Simulation summary

Formula & Symmetry & System & Method & Remark & Result & measured \\
\hline
yttrium gallium selenide (Y3GaSe2) & Immm, #71 & - & HSE03 & without LO-TO splitting & top optical phonon 208 cm⁻¹ & - \\
defect chalcopyrite Ga2MnSe4 & - & -3.6% biaxial strain in the (001) plane, other dimensions held & v2-sregTM & - & calculated band gap 1.2 eV & unstrained Ga2MnSe4 (defective chalcopyrite, I-4): band gap 2.67 eV (single crystal, 0 K, temperature-dependent optical absorption) \\